DFT results

Crystal	Symmetry	Case	Method	Result	experiment
PtPdNi2Ge4	Pm	+1.2% biaxial strain in the (001) plane	PBEsol	lattice parameter a 5.607 Å; b lattice parameter 3.565 Å; c-axis length 5.889 Å; ρ$_{calc}$ 10.01 g cm⁻³; ⟨d$_{NN}$⟩ 2.402 Å; smallest first-neighbour distance of germanium 2.376 Å	-
ThCoGa$_4$	Cmcm	-	r2SCAN	lattice parameter a 4.139 Å; b lattice parameter 15.61 Å; c-axis length 6.556 Å; ρ$_{calc}$ 8.938 g cm⁻³; ⟨d$_{NN}$⟩ 2.554 Å	-
WC-type niobium nitride	P$\bar{6}$m2	-	PBEsol	lattice parameter a 2.929 Å; c-axis length 2.851 Å; ρ$_{calc}$ 8.380 g cm⁻³; ⟨d$_{NN}$⟩ 2.212 Å; smallest first-neighbour distance of niobium 2.212 Å; maximum distance from Nb to its first-shell neighbors 2.212 Å	a = 2.95, c = 2.772 Å (WC type, N-deficient, NbN0.80-NbN0.90); NbN (δ, cubic, Fm-3m): density = 8.3 g/cm³
germanium carbide (GeC)	P3m1	(0001) plane strained biaxially by -1.5%	r2SCAN	lattice parameter a 3.177 Å; c-axis length 26.51 Å; ρ$_{calc}$ 6.064 g cm⁻³; ⟨d$_{NN}$⟩ 1.954 Å; smallest first-neighbour distance of germanium 1.954 Å; maximum distance from Ge to its first-shell neighbors 1.983 Å	-
SnPtS$_2$Se$_2$	-	isolated sheet	PBEsol	lattice parameter a 3.678 Å; b lattice parameter 6.356 Å; ⟨d$_{NN}$⟩ 2.453 Å; z$_{max}$ − z$_{min}$ of the atomic positions 2.858 Å	-
GeSiO4	C2221	+2% uniaxial strain along [001]	PBEsol	lattice parameter a 7.032 Å; b lattice parameter 7.037 Å; c-axis length 7.137 Å; ρ$_{calc}$ 3.098 g cm⁻³; ⟨d$_{NN}$⟩ 1.661 Å; smallest first-neighbour distance of germanium 1.759 Å	-
Co2SnSi	Imm2	-3% biaxial strain in the (100) plane	PBE	lattice parameter a 5.213 Å; b lattice parameter 7.731 Å; c-axis length 8.540 Å; ρ$_{calc}$ 7.662 g cm⁻³; ⟨d$_{NN}$⟩ 2.382 Å; smallest first-neighbour distance of tin 2.458 Å	-
Ni$_3$Cu$_3$Sn$_2$	Amm2	(001) plane strained biaxially by +1.5%	PBEsol	lattice parameter a 4.310 Å; b lattice parameter 5.436 Å; c-axis length 9.052 Å; ρ$_{calc}$ 9.461 g cm⁻³; ⟨d$_{NN}$⟩ 2.543 Å; smallest first-neighbour distance of tin 2.623 Å	-
RhNiAl$_2$	P4/mmm	under 1.5 GPa pressure	PBE	lattice parameter a 2.953 Å; c-axis length 5.849 Å; ρ$_{calc}$ 7.019 g cm⁻³; ⟨d$_{NN}$⟩ 2.532 Å; smallest first-neighbour distance of nickel 2.514 Å; maximum distance from Ni to its first-shell neighbors 2.514 Å	-
CaCo$_3$Si$_6$	Cmcm	-	PBE	lattice parameter a 6.859 Å; b lattice parameter 22.28 Å; c-axis length 3.822 Å	-
CdHgS$_2$	P3m1	-	PBEsol	lattice parameter a 4.147 Å; c-axis length 13.52 Å; ρ$_{calc}$ 6.221 g cm⁻³; ⟨d$_{NN}$⟩ 2.536 Å; smallest first-neighbour distance of sulfur 2.529 Å; maximum distance from S to its first-shell neighbors 2.552 Å	-
Ag$_3$MnF$_6$	R$\bar{3}$	-	PBE+U	lattice parameter a 9.905 Å; c-axis length 11.21 Å	-
zirconium tetrachloride (ZrCl$_4$)	P2/c	under uniaxial strain of -1% in the [100] direction	PBE+D3(BJ)	lattice parameter a 6.261 Å; b lattice parameter 7.432 Å; c-axis length 6.201 Å; ρ$_{calc}$ 2.821 g cm⁻³; ⟨d$_{NN}$⟩ 2.394 Å; smallest first-neighbour distance of chlorine 2.325 Å	ZrCl4 (P2/c): a = 6.361, b = 7.407, c = 6.256 Å (X-ray diffraction, on the paper's own axes); unstrained ZrCl4 (monoclinic, P2/c): density = 2.8 g/cm³
SnZrGe$_2$Se$_8$	Pmm2	-	PBE+D3(BJ)	lattice parameter a 3.677 Å; b lattice parameter 5.307 Å; c-axis length 14.69 Å; ρ$_{calc}$ 5.718 g cm⁻³; ⟨d$_{NN}$⟩ 2.591 Å; smallest first-neighbour distance of selenium 2.497 Å	-
Pt$_4$GeSn	P$\bar{6}$m2	-	PBEsol	lattice parameter a 4.450 Å; c-axis length 5.609 Å; ρ$_{calc}$ 16.77 g cm⁻³; ⟨d$_{NN}$⟩ 2.638 Å	-
SrCaZr$_2$O$_6$	P4/mmm	-	PBEsol	lattice parameter a 4.114 Å; c-axis length 8.227 Å; ρ$_{calc}$ 4.843 g cm⁻³; ⟨d$_{NN}$⟩ 2.222 Å	-
WMoO6	P4/mmm	at 5 GPa	PBEsol	lattice parameter a 3.774 Å; c-axis length 7.547 Å; ρ$_{calc}$ 5.805 g cm⁻³; ⟨d$_{NN}$⟩ 1.885 Å; smallest first-neighbour distance of oxygen 1.881 Å; maximum distance from O to its first-shell neighbors 1.892 Å	-
SrAl$_2$ZrO$_6$	Imm2	under 1.5 GPa pressure	PBE	lattice parameter a 5.348 Å; b lattice parameter 7.489 Å; c-axis length 5.259 Å; ρ$_{calc}$ 5.185 g cm⁻³; ⟨d$_{NN}$⟩ 1.969 Å; smallest first-neighbour distance of aluminum 1.850 Å	-
CoCrO$_3$	R3c	-	PBE+U	lattice parameter a 4.943 Å; c-axis length 13.43 Å	-
BaCaFeH$_6$	F$\bar{4}$3m	-	PBEsol	lattice parameter a 7.438 Å; ρ$_{calc}$ 3.863 g cm⁻³; ⟨d$_{NN}$⟩ 1.835 Å	-
TiTa2Nb3N6	Cm	-	PBEsol	lattice parameter a 16.06 Å; b lattice parameter 3.073 Å; c-axis length 5.319 Å; ρ$_{calc}$ 10.34 g cm⁻³; ⟨d$_{NN}$⟩ 2.144 Å; lattice angle β of the conventional cell 109.0 degrees	-
MnFe5Co	Cm	+1.5% biaxial strain in the (100) plane	PBE	lattice parameter a 8.435 Å; b lattice parameter 4.067 Å; c-axis length 4.784 Å; ρ$_{calc}$ 7.992 g cm⁻³; ⟨d$_{NN}$⟩ 2.432 Å; smallest first-neighbour distance of cobalt 2.422 Å	-
Pt2SSe3	Cm	+1.6% biaxial strain in the (100) plane	PBE+D3(BJ)	lattice parameter a 11.41 Å; b lattice parameter 3.783 Å; c-axis length 6.551 Å; ρ$_{calc}$ 9.438 g cm⁻³; ⟨d$_{NN}$⟩ 2.483 Å; smallest first-neighbour distance of sulfur 2.433 Å	-
AlBNP	P$\bar{6}$m2	(0001) plane strained biaxially by -0.75%	PBE+D3(BJ)	lattice parameter a 3.137 Å; c-axis length 6.490 Å; ρ$_{calc}$ 2.485 g cm⁻³; ⟨d$_{NN}$⟩ 1.811 Å; smallest first-neighbour distance of nitrogen 1.811 Å; maximum distance from N to its first-shell neighbors 1.811 Å	-
iodine pentoxide (I$_2$O$_5$)	P2$_1$/c	(010) plane strained biaxially by -1.5%	r2SCAN	lattice parameter a 10.87 Å; b lattice parameter 5.123 Å; c-axis length 8.112 Å; ρ$_{calc}$ 5.139 g cm⁻³; ⟨d$_{NN}$⟩ 1.817 Å; smallest first-neighbour distance of oxygen 1.776 Å	I2O5 (P21/c): a = 11.036, b = 5.063, c = 8.135 Å (diffraction, on the paper's own axes); unstrained I2O5 (P21/c): density = 5.08 g/cm³
potassium calcium iodide (KCaI$_3$)	P4/mbm	-	r2SCAN	lattice parameter a 8.417 Å; c-axis length 6.201 Å; ρ$_{calc}$ 3.477 g cm⁻³; ⟨d$_{NN}$⟩ 3.230 Å	KCaI3 (Cmcm): density = 3.81 g/cm³
CdZn$_5$S$_6$	P3m1	under 0.5 GPa pressure	r2SCAN	lattice parameter a 3.845 Å; c-axis length 19.05 Å; ρ$_{calc}$ 4.301 g cm⁻³; ⟨d$_{NN}$⟩ 2.340 Å; smallest first-neighbour distance of sulfur 2.316 Å; maximum distance from S to its first-shell neighbors 2.523 Å	-
ScCu$_2$GaO$_4$	P$\bar{3}$m1	under uniaxial strain of +0.8% in the [0001] direction	PBEsol	lattice parameter a 3.083 Å; c-axis length 11.48 Å; ρ$_{calc}$ 5.371 g cm⁻³; ⟨d$_{NN}$⟩ 1.892 Å; smallest first-neighbour distance of gallium 2.033 Å; maximum distance from Ga to its first-shell neighbors 2.033 Å	-
W3MoSe8	Pmm2	-	PBE+D3(BJ)	lattice parameter a 3.277 Å; b lattice parameter 12.76 Å; c-axis length 5.677 Å; ρ$_{calc}$ 8.950 g cm⁻³; ⟨d$_{NN}$⟩ 2.531 Å; smallest first-neighbour distance of molybdenum 2.527 Å	-
cristobalite-type boron phosphate	I$\bar{4}$	(001) plane strained biaxially by -1.6%	PBEsol	lattice parameter a 4.315 Å; c-axis length 6.733 Å; ρ$_{calc}$ 2.803 g cm⁻³; ⟨d$_{NN}$⟩ 1.477 Å; smallest first-neighbour distance of boron 1.465 Å; maximum distance from B to its first-shell neighbors 1.465 Å	BPO4 (tetragonal, I-4): a = 4.34, c = 6.65 Å (grown by chemical transport); unstrained BPO4 (I-4): density = 2.81 g/cm³
K2SbNbO6	P4/mmm	at 5 GPa	PBEsol	lattice parameter a 3.951 Å; c-axis length 7.868 Å; ρ$_{calc}$ 5.258 g cm⁻³; ⟨d$_{NN}$⟩ 2.133 Å; smallest first-neighbour distance of oxygen 1.964 Å; maximum distance from O to its first-shell neighbors 1.975 Å	-
CuBiS2	Pnma	-1.5% uniaxial strain along [100]	PBE	lattice parameter a 6.200 Å; b lattice parameter 3.961 Å; c-axis length 14.58 Å; ρ$_{calc}$ 6.246 g cm⁻³; ⟨d$_{NN}$⟩ 2.384 Å; smallest first-neighbour distance of bismuth 2.595 Å	CuBiS2 (Pnma): a = 6.141, b = 3.919, c = 14.524 Å (powder X-ray diffraction with Si standard, on the paper's own axes); unstrained CuBiS2 (emplectite, Pnma): density = 6.38 g/cm³ (298 K, specific gravity)